## Li1 Ru1 Si1 Ta1 (F-43m, no. 216)
PET-MAD-S 1.6+D3(BJ) (machine-learned potential) results
E_f: -0.50 eV/atom

## ilmenite-type ZnTiO3 (R-3, no. 148)
r2SCAN+rVV10 results
cell volume per atom: 10.2 Å³/atom

## Pb2ZnI6 (P-31m)
evGW0@r2SCAN results
theoretical bandgap energy: 3.68 eV

## As1 Mg1 P1 Sn1 (R3m, no. 160)
HSE06 results
theoretical lowest direct band-gap energy E_dir: 0.439 eV
hole effective mass m_h* harmonically averaged over directions: 0.202 mₑ

## BrI (Cmcm)
LDA results
frequency of the highest optical mode at Γ in the computed cell: 182.4 1/cm

## Ba2 O6 Sb1 Tl1 (I4/m, no. 87), external pressure of 4 GPa
HSE12s+SOC results
theoretical lowest direct band-gap energy E_dir: 2.073 eV

## MgY2Rh2 (Immm), at 3 GPa
optPBE-vdW results
cell volume per atom: 20.5 Å³/atom

## Cd3Te2Se (Cmc21)
PBEsol results
directionally averaged lattice thermal conductivity κ_L at 300 K: 4.035 W/mK
directionally averaged lattice thermal conductivity at 300 K without isotope scattering: 4.069 W/mK

## ordered Mg0.5Cd0.5O (Pmmn, no. 59)
PET-MAD-S 1.6 (machine-learned potential) results
remark: without LO-TO splitting
highest phonon wavenumber at q = 0 (without LO–TO splitting): 521 1/cm

## Ge3 Pd1 Sr1 (I4mm, no. 107)
r2SCAN+rVV10 results
electronic density of states near the Fermi level (within about 0.2 eV): 0.358 states/eV per atom

## Al1 Zn2 (Cmmm, no. 65), in the Ag2Al lattice
PET-MAD-S 1.6 (machine-learned potential) results
lowest Γ-point phonon frequency excluding acoustic modes (imaginary reported as negative): 31.98 1/cm

## S1 Se5 Zr3 (P3m1, no. 156)
HSE06+D3(BJ) results
theoretical bandgap energy: 1.00 eV

## CsAlC2S3O3 (P1)
PBEsol results
cell volume per atom: 18.1 Å³/atom

## Al2 Co2 Si1 (P-3m1, no. 164)
HISS results
elastic stiffness coefficient c33: 339.6 GPa
elastic stiffness coefficient c44: 126.5 GPa
Poisson's ratio from the Hill-averaged bulk and shear moduli: 0.261
speed of sound (longitudinal, polycrystalline): 7.901 km/s
speed of sound (shear waves, polycrystal): 4.494 km/s
Debye temperature from elastic constants: 644.8 K

## Ag1 C2 Cs1 (P4/mmm, no. 123)
B3LYP+SOC results
remark: without LO-TO splitting
highest phonon wavenumber at q = 0 (without LO–TO splitting): 2033 1/cm
experiment: Ag1 C2 Cs1 (P42/mmc): highest zone-centre phonon = 1965 cm⁻¹ (powder, Raman)

## Pd1 Sc5 (C2/m, no. 12)
HSE06 results
E_f: -0.32 eV/atom

## In1 Li1 Pt1 Zr1 (F-43m, no. 216)
r2SCAN results
unit-cell parameter a: 6.508 Å
mass density: 9.835 g/cm3
nearest-neighbor distance averaged over all atoms: 2.818 Å

## C4 N6 (Cmce, no. 64), external pressure of 4 GPa
r2SCAN+D3(BJ) results
lowest Γ-point phonon frequency excluding acoustic modes (imaginary reported as negative): 89.41 1/cm

## Mn6 S1 Se2 Te3 (Pm, no. 6)
PBEsol results
remark: not the ground state
theoretical bandgap energy: 0.00 eV

## RhAg2CuAl4 (P3m1)
PBEsol results
theoretical bandgap energy: 0.00 eV

## Al4 Pt4 Ta3 V1 (P-43m, no. 215)
PET-OMat-S (machine-learned potential) results
bulk modulus B: 172 GPa

## As2 Cs1 Cu3 K2 (R-3m, no. 166), external pressure of 4 GPa
PBEsol results
cell volume per atom: 22.4 Å³/atom

## Al1 Nb1 O4 (F-43m, no. 216)
PBEsol+U results
Poisson's ratio from the Hill-averaged bulk and shear moduli: 0.399
speed of sound (longitudinal, polycrystalline): 7.551 km/s
speed of sound (shear waves, polycrystal): 3.092 km/s
Debye temperature from elastic constants: 362.9 K

## Au1 Cd5 Pd2 (Cmmm, no. 65)
r2SCAN results
remark: doubtful: the cell and its end members may not have kept one structure
energy of mixing ΔE_mix (reference states: PdAu3 and PdCd3, both in space group I4/mmm): -50.65 meV per atom

## Al1 Cu2 Ti1 (F-43m, no. 216)
SOGGA11 results
lowest Γ-point phonon frequency excluding acoustic modes (imaginary reported as negative): 165.8 1/cm

## As2 Ba1 Hf1 Ru1 (I-4m2, no. 119)
SCAN results
theoretical bandgap energy: 0.00 eV

## ordered Cd0.25Hg0.75Te (R3m, no. 160), external pressure of 2 GPa
GAM results
cell volume per atom: 36.9 Å³/atom

## Au5Sn (R32)
r2SCAN results
electronic density of states near the Fermi level (within about 0.2 eV): 0.266 states/eV per atom

## Br5 Cl1 Cs2 Ge1 (I4mm, no. 107)
HSE06 results
unit-cell parameter a: 7.710 Å
c lattice constant: 10.97 Å
mass density: 3.940 g/cm3
nearest-neighbor distance averaged over all atoms: 2.754 Å

## F6 Mg1 Zn2 (P-31m, no. 162)
SevenNet-l3i5+D3(BJ) (machine-learned potential) results
E_f: -2.74 eV/atom

## HBr phase III (Cmc21, no. 36), external pressure of 1 GPa
r2SCAN+D3(BJ) results
lowest Γ-point phonon frequency excluding acoustic modes (imaginary reported as negative): 56.13 1/cm

## Ag1 Ga2 Na1 Te4 (I-4, no. 82), (001) plane strained biaxially by -2.25%
r2SCAN results
cell volume per atom: 32.1 Å³/atom